{"formula": "In2AlPAs2", "sg": "Cm", "case": "neutral antisite Al on the P sublattice, vs. pure elements, 36 atoms/cell", "xc": "PBE", "remark": "doubtful", "formation energy [eV]": 2.7}
{"formula": "Cu2O", "sg": "Pn-3m", "case": "(111) surface, 9.8 Å film", "experimental value": "Cu2O (cuprite, Pn-3m): electron affinity = 3.2 eV", "xc": "LDA+U", "electron affinity [eV]": 4.6}
{"formula": "Sc2OSSe(11-20) surface", "sg": "P63mc", "case": "5.3 Å thick", "xc": "PBEsol", "calculated smallest direct gap [eV]": 1.516}
{"formula": "Al3As2Sb", "sg": "I-4m2", "xc": "r2SCAN", "lattice constant a [Å]": 4.136, "lattice constant c [Å]": 17.51}
{"formula": "ordered GaTe0.25Se0.5S0.25", "sg": "P3m1", "xc": "PBE+D3(BJ)", "calculated widest gap near the Fermi level [eV]": 0.374, "calculated gap between filled and empty levels [eV]": 0.374}
{"formula": "Cu4Bi3SbS8", "sg": "Pm", "xc": "PBEsol", "formation energy [eV/atom]": -0.3}
{"formula": "IrSbS(100) surface", "sg": "Pmn21", "case": "9.6 Å thick", "xc": "PBE", "calculated band gap [eV]": 0.0}
{"formula": "LiAgCl2(11-20) surface", "sg": "R3m", "case": "8.0 Å thick", "xc": "vdW-DF-cx", "ionization potential [eV]": 6.8}
{"formula": "Be2BiI", "sg": "P3m1", "xc": "PET-OMat-S (machine-learned potential)", "remark": "doubtful: it relaxed to a cell whose proportions differ from the given one's by over 8%", "volume [Å³/atom]": 29}
{"formula": "BeSiP2", "case": "(11-20) surface slab, ca. 11 Å thick, in the ordered crystal's own setting, outermost P sites occupied by Sb", "xc": "HSE03", "calculated smallest direct gap [eV]": 1.189}
{"formula": "tetragonal SiS2(110) surface", "sg": "I-42d", "case": "8.0 Å thick", "xc": "PBE", "mean distance to the nearest neighbour [Å]": 2.080, "distance between the film's outermost nuclei [Å]": 7.840, "shortest distance between two atoms [Å]": 1.952}
{"formula": "Sn2Sb2Te5", "sg": "Cm", "case": "(010) surface, 6.2 Å film", "xc": "HSEsol", "calculated smallest direct gap [eV]": 0.830}
{"formula": "HfW5N6", "sg": "P-31m", "xc": "r2SCAN", "density of states within about 0.4 eV of the Fermi level [states/eV per atom]": 0.417}
{"formula": "Sn2GeSe6", "sg": "C2/m", "case": "sheet, 1 layer", "xc": "vdW-DF-cx", "electron affinity [eV]": 5.5}
{"formula": "Cs2HfI6", "sg": "Fm-3m", "case": "neutral Cs vacancy, 36-atom cell, from the pure elements", "xc": "PET-OMat-S (machine-learned potential)", "formation energy [eV]": 3.3}
{"formula": "rock-salt CsCl(110) surface", "sg": "Fm-3m", "case": "12.2 Å thick", "xc": "PBE", "electron affinity [eV]": 1.2}
{"formula": "Sn2STe", "sg": "Cm", "xc": "PBEsol", "lattice constant a [Å]": 7.376, "lattice constant b [Å]": 4.258, "lattice constant c [Å]": 7.307, "density [g/cm³]": 6.101, "mean distance to the nearest neighbour [Å]": 2.940, "β of the conventional cell [°]": 109.6}
{"formula": "ZnSnAsSb(11-20) surface", "sg": "R3m", "case": "8.5 Å thick", "xc": "PBEsol", "mean distance to the nearest neighbour [Å]": 2.542, "distance between the film's outermost nuclei [Å]": 7.116, "shortest distance between two atoms [Å]": 2.406}
{"formula": "MgGeN2(11-20) surface", "sg": "P3m1", "case": "4.9 Å thick", "xc": "PBE", "mean distance to the nearest neighbour [Å]": 1.863, "distance between the film's outermost nuclei [Å]": 3.533, "shortest distance between two atoms [Å]": 1.746}
{"formula": "WSSe", "case": "sheet", "xc": "HSE06", "calculated widest gap near the Fermi level [eV]": 2.264, "calculated gap between filled and empty levels [eV]": 2.264}
{"formula": "AuCrO2", "sg": "R-3m", "case": "Zn on the Au site, 25% Zn-doped", "xc": "PBE", "lattice constant a [Å]": 3.002, "lattice constant c [Å]": 18.64, "mean distance from the doped site to its 2 nearest neighbours [Å]": 2.108, "change in volume per atom [%]": -1.539}
{"formula": "InAlGaAs3", "sg": "C2221", "xc": "r2SCAN", "formation energy [eV/atom]": -0.5}
{"formula": "BP", "sg": "P63/mmc", "case": "two-dimensional (2D) nanosheet, layer count 3", "xc": "HSEsol", "ionization potential [eV]": 5.5}
{"formula": "HfZr2N4", "sg": "Imma", "xc": "PBEsol", "remark": "doubtful", "hole mass (harmonic mean over directions) [m_e]": 0.614}
{"formula": "H2NiO2", "sg": "P-3m1", "case": "two-dimensional (2D) nanosheet, 1 monolayer", "xc": "r2SCAN+rVV10", "largest spin moment on one atom [μB]": 1.685}
{"formula": "ordered Hg0.5Zn0.5S0.5Se0.5(11-20) surface", "sg": "P3m1", "case": "8.0 Å thick", "xc": "r2SCAN+D3(BJ)", "electron affinity [eV]": 4.2}
{"formula": "ordered Mg0.5Zn0.5O", "sg": "P3m1", "xc": "SevenNet-0 (machine-learned potential)", "shear modulus (Hill average) [GPa]": 44.01, "Young's modulus (Hill average) [GPa]": 118.0, "elastic constant C11 [GPa]": 187.6, "elastic constant C12 [GPa]": 102.7, "elastic constant C13 [GPa]": 88.56, "elastic constant C33 [GPa]": 180.4}
{"formula": "ScNbPTe2", "sg": "R3m", "case": "two-dimensional (2D) nanosheet, layer count 3", "xc": "PBE+D3(BJ)", "mean distance to the nearest neighbour [Å]": 2.658, "height between the outermost atoms [Å]": 26.11, "mean spacing of the layers [Å]": 9.694}
{"formula": "MnZnOTe", "sg": "P3m1", "xc": "SevenNet-l3i5 (machine-learned potential)", "volume [Å³/atom]": 21}
{"formula": "ordered Sn0.25Si0.25Ge0.5(11-20) surface", "sg": "R3m", "case": "H-passivated thin film, t = 4.1 Å", "xc": "PBE", "electron affinity [eV]": 3.1}
{"formula": "RuIr", "sg": "P-6m2", "case": "(11-20) surface, 8.1 Å film", "xc": "PBEsol", "density of states within about 0.2 eV of the Fermi level [states/eV per atom]": 1.506}
{"formula": "Cu3Ge", "sg": "P-6m2", "case": "As substituting for Ge, 1 in 9", "xc": "PBEsol", "density of states within about 0.4 eV of the Fermi level [states/eV per atom]": 0.331}